Computed values

We ran PBEsol on a thin film exposing the (110) face of PdNiCu₄ (around 9 angstroms thick, outermost copper swapped out for zinc) and found that its WF is 4.66 eV. When a CaMnAsH(100) slab in P4/nmm, No. 129 (7.6 Å thin film) is calculated with r²SCAN (remark: doubtful), the specific surface energy is 0.92 J m⁻². We ran vdW-DF2 on K₂SnZrSe₄ in P2/m, No. 10 and found that its calculated energy gap between occupied and unoccupied states is 0.000 eV. We ran r²SCAN on an indium dopant on a strontium site in rock-salt strontium oxide in Fm3̄m, No. 225 (1-in-16 replacement) (remark: doubtful) and found that its M_tot per cell is 0.999 Bohr magnetons and its largest atomic spin magnetic moment is 0.327 Bohr magnetons. We ran MACE-MPA-0 (machine-learned potential) on CaRhBi2 in P4/nmm and found that its ΔH_f is -0.49 eV atom⁻¹. We ran r2SCAN+rVV10 on a neutral vanadium-on-tantalum antisite defect in ZrTaV₄ in F4̄3m, No. 216 (24-atom simulation cell) and found that its electronic DOS in a window of about ±0.4 eV centered on the Fermi energy is 1.686 states/eV per atom. We ran r²SCAN on a zinc dopant on a silver site (site 2 of 4) in silver metavanadate in P1, No. 1 (1-in-8 replacement) and found that its M_tot per cell is 1 Bohr magnetons and its largest atomic spin magnetic moment is 0.663 Bohr magnetons. When a bismuth dopant on a tellurium site in Ga₂S₂Te in I4₁md, No. 109 (1-in-8 replacement) is calculated with MACE-MPA-0 (machine-learned potential), the substitutional energy is 0.99 eV. When HfAuCuIn in F4̄3m, No. 216 is calculated with PET-OMAD-S (machine-learned potential), the v_L (polycrystal) is 3.591 km/s, the polycrystalline transverse sound velocity is 1.454 km/s and the Debye temperature from elastic constants is 189.3 K. When In2S3 in R-3c is calculated with r²SCAN, the calculated widest gap in the density of states around E_F is 1.009 eV and the calculated energy gap between occupied and unoccupied states is 1.009 eV. Experimentally, In2S3 (I41/amd) has a band gap of 2.12 eV (powder, optical characterisation). We ran r²SCAN on MoCrAs3P in Cm and found that its average nearest-neighbor distance around As (CN = 6) is 2.612 Å and its average nearest-neighbor distance around P (CN = 6) is 2.502 Å. When an Y₆SbTe₃S₂(010) slab in C2/m, No. 12 (12.3 Å thin film) is calculated with r2SCAN+rVV10, the specific surface energy is 1.12 J m⁻². We ran HSE06 on a neutral O vacancy (5-fold site) in Ba2LuBiO6 in C2/m (30-atom cell, from the pure elements) (remark: doubtful: it includes the strain energy of another functional's geometry) and found that its formation energy is 2.72 eV. When S substituting for Br (site 1 of 4) in MoBr3 in Pmmn (1 in 24) is calculated with HSE06, the calculated widest gap in the density of states around E_F is 1.809 eV, the calculated energy gap between occupied and unoccupied states is 1.809 eV, the M_tot per cell is 1 Bohr magnetons and the largest atomic spin magnetic moment is 2.284 Bohr magnetons. When Sr₂Ir₂GaGe in P4mm, No. 99 is calculated with r²SCAN, the lattice parameter along the a axis is 4.304 Å, the unit-cell edge length c is 7.571 Å, the density is 8.312 g/cm^3, the mean nearest-neighbour (NN) spacing is 2.738 Å and the average nearest-neighbor distance around Ge (CN = 4) is 2.494 Å. We ran rVV10 on an aluminum dopant on a tin site (next to 5 Se and 1 Te) in Sn₂Se₃Te in Pm, No. 6 (1-in-8 replacement) (remark: doubtful: it relaxed to a cell whose proportions differ from the given one's by over 8%) and found that its electronic DOS in a window of about ±0.4 eV centered on the Fermi energy is 0.508 states/eV per atom. We ran r2SCAN+D3(BJ) on a Na₃VBr₆(100) slab in C2, No. 5 (13.4 Å thin film) (remark: doubtful: it includes the strain energy of another functional's geometry) and found that its specific surface energy is 0.32 J m⁻². We ran optB88-vdW on ScAuSn in P-62m (remark: doubtful: it includes the strain energy of another functional's geometry) and found that its ΔH_f is -0.53 eV atom⁻¹. We ran PBEsol on a neutral tellurium-on-chromium antisite defect in SnCr₂Te₄ in I4₁/amd, No. 141 (pure-element reservoirs, 28-atom supercell) and found that its formation energy is 0.85 eV. When Mg₂RhAu in P4/mmm, No. 123 is calculated with MACE-MPA-0 (machine-learned potential) (remark: without LO-TO splitting), the highest phonon wavenumber at q = 0 (without LO–TO splitting) is 296 cm^-1. When a Si₄C(112̄0) slab in R3̄m, No. 166 (5.2 Å thin film) is calculated with HSE06, the electronic DOS in a window of about ±0.2 eV centered on the Fermi energy is 0.063 states/eV per atom. When Hf₂N₂Se in P6₃/mmc, No. 194 is calculated with PBEsol, the elastic constant C13 is 99.67 GPa, the elastic constant C33 is 267.7 GPa, the elastic constant C44 is 84.40 GPa, the Poisson's ratio ν_H in the Hill approximation is 0.302, the v_L (polycrystal) is 5.089 km/s and the polycrystalline transverse sound velocity is 2.710 km/s. When a neutral Li-on-Ru antisite in Li2MgRuO4 in P2/m (32-atom cell) is calculated with CAM-B3LYP, the calculated widest gap in the density of states around E_F is 4.784 eV, the calculated energy gap between occupied and unoccupied states is 4.784 eV, the M_tot per cell is 9 Bohr magnetons and the largest atomic spin magnetic moment is 1.897 Bohr magnetons. When a neutral ruthenium monovacancy (next to 6 Co, 1 Nb, 2 Ru and 3 Ta) in Ta₂NbRu₄Co₅ in Pm, No. 6 (pure-element reservoirs, 24-atom supercell) is calculated with PBEsol, the formation energy is 2.21 eV.